DFT results

VRh3 in Pm-3m, No. 221 | PBEsol+SOC | D(E) averaged from about 0.2 eV below to about 0.2 eV above E_F: 0.606 states/eV per atom
Pb2CdTe3 in I4/mmm, No. 139 | r2SCAN | enthalpy of formation: -0.45 eV/atom
WTa2Al8 in C2/m, No. 12, -1% strain applied along the [001] axis | PBEsol | V/N: 15.5 A^3/atom
CrCu2ZnN in P4/mmm, No. 123, biaxially strained by -4.5% in the (001) plane | PBEsol | ε_⊥ (normal to the (001) plane): 2.739 %
Ag3CuY4Te8 in P-4, No. 81 | r2SCAN | electron effective mass: 1.05 m0
Sn5Se4Te in Immm, No. 71 | r2SCAN | V/N: 28.3 A^3/atom
AuCl3 in P21/c, +2% biaxial strain in the (001) plane | r2SCAN+D3(BJ) | electron effective mass: 2.07 m0
Ta2O5 in Cmmm, +1.8% shear strain between [001] and [100] | PBEsol | computed band gap: 2.16 eV [experimental value: unstrained Ta2O5 (phase not stated): band gap = 4.2 eV (300 K)]
MoPd4Au3 in I4/mmm | r2SCAN | computed band gap: 0.00 eV
Re4Fe7RhSi4 in P-43m, No. 215 | MACE-MPA-0 (machine-learned potential) (remark: without LO-TO splitting) | highest Γ-point phonon frequency: 347 cm^-1
Cu2SnTe3 in Imm2, No. 44 | r2SCAN | lattice parameter a: 4.362 Å | b lattice parameter: 12.99 Å | unit cell dimension c: 6.081 Å | density: 6.061 g cm⁻³ | avg. NN distance r_NN: 2.610 Å | minimum first-shell coordination distance d_min of Cu: 2.571 Å [experimental value: a = 4.274, b = 12.833 Å (powder XRD, on the paper's own axes); Cu2SnTe3 (cubic, F-43m): density = 6.29 g/cm³ (X-ray density, X-ray diffraction)]
TiNiGe in P-62m, No. 189, biaxially strained by -0.8% in the (10-10) plane | PET-MAD-S 1.6 (machine-learned potential) | strain-induced change in total energy: 1.350 meV atom⁻¹ | average of the two in-plane principal stresses (tension taken as positive): -2.068 GPa